Simulation summary

Compound; Space group; Functional; Cell volume per atom [A^3/atom]; lab value
Sc7Ge4; C2/m; DFT (r2SCAN); 20.5; -
TiO(SO4); Pnma; hybrid DFT (HSE06); 12.4; volume = 12.95 Å³/atom (298 K, diffraction)